| crystal | symmetry | system | functional | remark | result | measured |
|---|---|---|---|---|---|---|
| W₃Mo₃RuIr | R3 | neutral tungsten-site vacancy, 32-site supercell | hybrid DFT (HSE06) | - | density of states within about 0.4 eV of the Fermi level 0.747 states/eV per atom | - |
| SnPt₂S₂Se₄ | C2/m | neutral antisite tin on the platinum sublattice, relative to the pure elements, supercell of 27 atoms | r2SCAN+rVV10 | - | formation energy 0.00 eV | - |
| LiCdBO₃ | P-1 | (110) surface, film thickness 8.8 Å | DFT (r2SCAN) | - | calculated band gap 2.90 eV | - |
| L11 PtCu | R-3m | platinum-site gold, 1-in-16 replacement | hybrid DFT (HSE06) | doubtful | substitution energy 0.49 eV | - |
| Ti2IrO5 | C2/m | (001) surface, 9.7 Å film | hybrid DFT (HSE06) | - | calculated band gap 1.88 eV | - |
| L12 CrPt3 | Pm-3m | Ge substituting for Pt, 8.33% Ge | hybrid DFT (HSE06) | doubtful: the cells may be in different spin or electronic states, so their differences needn't come from the stated change | density of states within about 0.4 eV of the Fermi level 0.590 states/eV per atom; spin polarisation near the Fermi level 56.00 %; net spin moment of the cell 13.02 μB; largest spin moment on one atom 3.511 μB | - |
| LaPb | I4₁/amd | - | TM | doubtful: it includes the strain energy of another functional's geometry | formation energy -0.62 eV/atom | - |
| TiV2C | Cmcm | (010) surface, 13.0 Å film | rMS-RPBEl | - | work function 3.70 eV | - |
| BaSr₂V₃O₉ | P-3m1 | - | MACE-MPA-0 (machine-learned potential) | - | highest zone-centre vibration of the computed cell 569.0 cm⁻¹ | - |
| NiPd₃Ti₄ | Cm | - | MACE-MPA-0 (machine-learned potential) | doubtful: the cell and its end members may not have kept one structure | energy of mixing from NiTi and PdTi in the P21/m structure 25.19 meV/atom | - |
| BaSr2Fe2O6 | I4/mmm | (101) surface, 11.3 Å film | DFT (PBEsol) | not the ground state | surface energy 0.73 J/m2 | - |
| NbS | P-3m1 | niobium-site bismuth, 1-in-18 replacement | WC | - | density of states within about 0.4 eV of the Fermi level 0.620 states/eV per atom | - |
| 16H polytype of CdI2 | P63mc | - | r2SCAN+rVV10 | - | calculated smallest direct gap 2.861 eV | CdI2 (4-layer polytype, P-3m1): smallest direct gap 3.6 eV (film, 150 nm, 295 K, optical absorption) |
| Sr₂SiO₄ | Fddd | - | rigid-ion Morse (force field) | - | elastic Debye temperature 342.6 K | - |
| CaLa₂ZrO₆ | R-3 | - | DFT (PBEsol) | - | elastic constant C13 40.19 GPa; elastic constant C33 139.4 GPa; elastic constant C44 47.78 GPa; Poisson's ratio (Hill average) 0.263; longitudinal speed of sound in a polycrystal 5.522 km/s; transverse speed of sound in a polycrystal 3.130 km/s | - |
| gamma-TiAl | - | - | HISS | - | density of states within about 0.4 eV of the Fermi level 0.523 states/eV per atom | - |
| SrMn₂SiGe | Cmcm | - | optB86b-vdW | doubtful: it includes the strain energy of another functional's geometry | energy of mixing from SrMn2Ge2 and SrMn2Si2 in the I4/mmm structure 1.602 meV/atom | - |
| Pt₄NiCu₄ | I4/mmm | - | PET-OMat-S (machine-learned potential) | without LO-TO splitting | highest zone-center phonon 203 cm-1 | - |
| Ru₂Co₃NiAl₆ | Pmmm | neutral antisite nickel on the aluminum sublattice (next to 6 Al, 4 Co, 2 Ni and 2 Ru), 24-site supercell | PBEsol+DMFT | - | largest lasting moment of a d shell in the paramagnet 0.266 μB; largest instantaneous moment of a d shell 1.379 μB | - |
| CaAg₂ZnF₈ | C2/m | - | DFT (PBEsol) | - | formation energy -2.05 eV/atom | - |
| Sc₃Ir₂Sn | P4/mmm | neutral antisite tin on the iridium sublattice, 24-site supercell | DFT (PBEsol) | - | density of states within about 0.4 eV of the Fermi level 0.481 states/eV per atom | - |
| Co₂FeAl | Fm-3m | cobalt-site silver, 25% Ag doping | BEEF-vdW | - | density of states within about 0.4 eV of the Fermi level 0.668 states/eV per atom; spin polarisation near the Fermi level -45.23 %; net spin moment of the cell 9.433 μB; largest spin moment on one atom 2.792 μB | - |
| VO2 | C2/m | - | HISS | - | largest spin moment on one atom 0.883 μB | - |
| Zr6TeSe5 | P-62m | - | DFT-LDA | - | density of states within about 0.4 eV of the Fermi level 0.439 states/eV per atom | - |
| SrTeO₄ | I4₁/a | neutral oxygen-site vacancy, relative to the pure elements, supercell of 24 atoms | DFT (PBEsol) | - | formation energy 1.08 eV | - |
| ordered In₀.₂₅Al₀.₇₅P₀.₂₅As₀.₇₅ | P3m1 | (11-20) surface, film thickness 10.1 Å | N12 | - | ionization potential 4.96 eV | - |
| TiNbV₄ | F-43m | niobium-site zirconium, 1-in-4 replacement | DFT (PBEsol) | - | substitution energy 0.34 eV | - |
| InCuGa₂O₄ | C2/m | neutral antisite gallium on the copper sublattice, 32-site supercell | DFT-LDA | - | density of states within about 0.4 eV of the Fermi level 0.153 states/eV per atom | - |
| YTiNbIr₂ | I-4m2 | (100) surface, film thickness 8.6 Å | hybrid DFT (HSE06) | - | density of states within about 0.2 eV of the Fermi level 0.740 states/eV per atom | - |
| Sr₂ScO₃F | P4/nmm | neutral strontium-site vacancy (22-fold site), 28-site supercell | DD-RSH-CAM | doubtful | calculated widest gap near the Fermi level 3.629 eV | undoped Sr2ScO3F (K2MgF4-type layered perovskite, I4/mmm): band gap 5.38 eV (powder, diffuse reflectance spectroscopy) |
| Ta₂AuAl | I4/mmm | (100) surface, film thickness 9.7 Å | r2SCAN+SOC | doubtful: it includes the strain energy of another functional's geometry | surface energy 2.37 J/m2 | - |
| TiRh₃ | P6₃/mmc | rhodium-site gold, 1-in-18 replacement | optB88-vdW | - | density of states within about 0.4 eV of the Fermi level 0.863 states/eV per atom | - |